DFT results

compound	symmetry	system	method	remark	result	experiment
CuLa2Ba	P4mm, no. 99	on the lattice of BaLa2Ag	GGA-PBEsol	-	electronic density of states near the Fermi level (within about 0.2 eV) 1.308 states/eV per atom; Fermi velocity averaged over the Fermi surface 2.762 10⁵ m/s; polarization-averaged intraband plasma energy 3.398 eV; Drude plasma frequency for light polarized in the basal plane 3.449 eV; intraband plasma frequency ωp (E ∥ c) 3.295 eV; (ρλ)_avg over directions 15.11 10⁻¹⁶ Ω m²	-
Na2SnCl5F	Cm	-	HSE	-	highest Γ-point phonon frequency of the simulation cell 443.3 cm^-1	-
Zn2HgCdSe4	P-42m, no. 111	-	GGA-PBEsol	-	modulus of rigidity (Hill average) 20.44 GPa; aggregate Young's modulus Y (VRH) 54.87 GPa; single-crystal elastic constant C11 73.15 GPa; single-crystal elastic constant C12 48.93 GPa; single-crystal elastic constant C13 50.12 GPa	-
Al6GaN3As4	R3m	-	r²SCAN	-	V/N 17.1 Å^3/atom	-
antiperovskite tetramanganese nitride	Pm-3m, no. 221	+0.5% uniaxial strain along [001]	r2SCAN+rVV10	-	theoretical E_gap 0.00 eV	-
NiHg	Pm-3m, no. 221	-2.25% biaxial strain in the (001) plane	HSE	without LO-TO splitting	maximum zone-center phonon frequency (no LO-TO splitting) 187 cm^-1	-
AlSc2YN4	Cmmm, no. 65	-	rSCAN	doubtful	conduction-band effective mass 0.30 m_e	-
Cu3Au3TiZr2Hf3	Cmm2, no. 35	-	vdW-DF-cx	-	electronic density of states near the Fermi level (within about 0.4 eV) 0.548 states/eV per atom	-
CaAl2C2	P-3m1	at 8 GPa	GGA-PBEsol	-	wavenumber of the lowest-lying optical phonon at the Brillouin zone centre (negative if imaginary) 225.0 cm^-1; average κL at 300 K 37.77 W/(m·K); lattice thermal conductivity κ⊥ (normal to c) at 300 K 43.46 W/(m·K); lattice thermal conductivity κL along c at 300 K 26.41 W/(m·K); directionally averaged lattice thermal conductivity at 300 K without isotope scattering 38.95 W/(m·K)	-
Ru3W	I4/mmm, no. 139	-	GGA-PBEsol	-	single-crystal elastic constant C13 248.3 GPa; single-crystal elastic constant C33 519.0 GPa; single-crystal elastic constant C44 235.2 GPa; polarization-averaged intraband plasma energy 6.888 eV; Drude plasma frequency for light polarized in the basal plane 6.796 eV; intraband plasma frequency ωp (E ∥ c) 7.067 eV	-
LaCoAl5	P4/mmm	-	PET-OMat-S (machine-learned potential)	-	single-crystal elastic constant C44 57.75 GPa; νH 0.196; polycrystalline longitudinal sound velocity 6.240 km s⁻¹; shear sound speed (polycrystalline) 3.837 km s⁻¹; θD from elastic constants 475.3 K	-
Ga3In2As4Sb	Cm, no. 8	on the lattice of In2Al3As4Sb	r²SCAN	without LO-TO splitting	maximum zone-center phonon frequency (no LO-TO splitting) 252 cm^-1	-
VCu2S4	P-42m, no. 111	+0.8% biaxial strain in the (001) plane	HSE06+D3(BJ)	without LO-TO splitting	maximum zone-center phonon frequency (no LO-TO splitting) 482 cm^-1	-
ScSi2	Cmcm	-	r²SCAN	-	V/N 16.8 Å^3/atom	ScSi2 (P6/mmm): volume = 14.97 Å³/atom (diffraction)
Ga2GeS	I-42d, no. 122	-	r²SCAN	-	wavenumber of the lowest-lying optical phonon at the Brillouin zone centre (negative if imaginary) 78.77 cm^-1	-
tetragonal SiS2	I-42d	+1.6% biaxial strain in the (001) plane, other dimensions held	evGW0@r2SCAN	-	theoretical E_gap 4.99 eV	-
Ga3AlS6	P1, no. 1	-	WC	doubtful	mh* (harmonic average over directions) 0.761 m_e	-
SnTlAgCl6	P312, no. 149	-	GGA-PBEsol	-	conduction-band effective mass 1.13 m_e	-
NiScC2	Amm2, no. 38	-	TM	-	V/N 10.5 Å^3/atom	-
GaCsTe2	C2/c, no. 15	-	HSE	-	theoretical E_gap 2.11 eV	-
AgTi2	I4/mmm, no. 139	-1% uniaxial strain along [100]	r²SCAN	-	wavenumber of the lowest-lying optical phonon at the Brillouin zone centre (negative if imaginary) 128.1 cm^-1	-
LaAcCs2Se4	P2/m, no. 10	-	r2SCAN+SOC	-	V/N 37.7 Å^3/atom	-
Zn5HgMg2Te8	P3m1, no. 156	-	SG4	-	V/N 29.9 Å^3/atom	-
As4SOSe4	Cm, no. 8	-	rVV10	doubtful	mh* (harmonic average over directions) 0.335 m_e	-